DFT results

fcc Ir (Fm-3m)
functional: PBE
bulk modulus B: 359 GPa
expt.: bulk modulus = 355 GPa

rock-salt InN (Fm-3m)
functional: PBE
bulk modulus B: 159 GPa
expt.: bulk modulus = 163 GPa (rock-salt, high-pressure phase, zero-pressure value, energy-dispersive XRD)

NbNiSi (F-43m)
functional: PET-OMat-S (machine-learned potential)
bulk modulus B: 181 GPa

α-cristobalite SiO₂
functional: Vashishta (force field)
bulk modulus B: 23 GPa
expt.: bulk modulus = 16.4 GPa (α-cristobalite, 298 K, adiabatic, Voigt-Reuss-Hill average)

tetragonal Sr₂ZrPbO₆ (P4/mmm, no. 123), at the lattice parameters of Ba₂ZrPbO₆
functional: PBE
bulk modulus B: 109 GPa

VSiC2 (P3m1)
functional: PET-MAD-S 1.6 (machine-learned potential)
bulk modulus B: 211 GPa

In4Te2SeS (P3m1)
functional: PET-OMat-S+D3(BJ) (machine-learned potential)
bulk modulus B: 27 GPa

hexagonal SnGe (P6₃mc, no. 186)
functional: r²SCAN
bulk modulus B: 55 GPa

hexagonal Na₂Be₂AsSb (P6̄m2, no. 187)
functional: PBEsol
bulk modulus B: 41 GPa

B3 BeSe
functional: LDA
bulk modulus B: 84 GPa
expt.: bulk modulus = 92.2 GPa

rhombohedral In₂SeS (R3m, no. 160)
functional: SevenNet-l3i5+D3(BJ) (machine-learned potential)
bulk modulus B: 34 GPa

monoclinic ZnInGaTe₄ (C2, no. 5)
functional: PBEsol
remark: doubtful: it relaxed to a cell whose proportions differ from the given one's by over 8%
bulk modulus B: 33 GPa

tetragonal GaAlAs₂ (P4̄m2, no. 115), at the lattice parameters of GaAlP₂
functional: PBEsol
bulk modulus B: 115 GPa

cubic NbC (F4̄3m, no. 216)
functional: PBEsol
bulk modulus B: 218 GPa
expt.: NbC (Fm-3m): bulk modulus = 281 GPa (powder, synchrotron X-ray diffraction in a diamond anvil cell to 38 GPa)

tetragonal InPS₄ (I4̄, no. 82)
functional: PBEsol
bulk modulus B: 27 GPa

delta1-MoN
functional: SevenNet-0 (machine-learned potential)
bulk modulus B: 329 GPa
expt.: MoN (δ, hexagonal): bulk modulus = 345 GPa

hexagonal Ni₃Pd (P6̄m2, no. 187)
functional: PET-OMat-S (machine-learned potential)
bulk modulus B: 189 GPa

monoclinic IrPdSi₂ (P2₁/m, no. 11)
functional: SevenNet-l3i5 (machine-learned potential)
bulk modulus B: 157 GPa

hexagonal TaCr₅N₆ (P6̄m2, no. 187)
functional: PET-OMat-S (machine-learned potential)
bulk modulus B: 349 GPa

monoclinic TiMo₅N₆ (C2/m, no. 12)
functional: PET-OMAD-S (machine-learned potential)
bulk modulus B: 331 GPa

orthorhombic Be₃ZnO₄ (Amm2, no. 38)
functional: SevenNet-0 (machine-learned potential)
bulk modulus B: 167 GPa

orthorhombic HfTaNb₂C₄ (Cmmm, no. 65)
functional: MACE-MPA-0 (machine-learned potential)
bulk modulus B: 332 GPa

tetragonal PbSiGe₂ (P4̄m2, no. 115), at the lattice parameters of SnSiGe₂
functional: PBEsol
remark: doubtful: differences from other cells or methods may come from unequal k-meshes, smearings or other settings
bulk modulus B: 69 GPa

AuCu3-type YIn₃ (Pm3̄m, no. 221)
functional: PBEsol
bulk modulus B: 63 GPa

c-BAs
functional: PET-MAD-S 1.6 (machine-learned potential)
bulk modulus B: 129 GPa
expt.: bulk modulus = 142 GPa (cubic, single crystal)

cubic SrTiO₃ (Pm3̄m, no. 221), at the lattice parameters of SrHfO₃
functional: PBEsol
bulk modulus B: 88 GPa
expt.: unstrained SrTiO3 (Pm-3m): bulk modulus = 174.1 GPa (adiabatic)

trigonal GaAlN₂ (P3m1, no. 156)
functional: PBE
bulk modulus B: 183 GPa

tetragonal Cs₃NbO₈ (I4̄2m, no. 121)
functional: vdW-DF-cx
bulk modulus B: 32 GPa

rhombohedral In₂PSb (R3m, no. 160)
functional: PET-MAD-S 1.6 (machine-learned potential)
bulk modulus B: 52 GPa

cubic HfO2 (Fm-3m)
functional: PET-OMAD-S (machine-learned potential)
bulk modulus B: 272 GPa
expt.: HfO2 (PbCl2 type, Pnma): bulk modulus = 340 GPa

orthorhombic Al₄PAs₂Sb (Pmm2, no. 25)
functional: r²SCAN
bulk modulus B: 73 GPa

trigonal B₃NPAs (P3m1, no. 156)
functional: PET-MAD-S 1.6 (machine-learned potential)
bulk modulus B: 189 GPa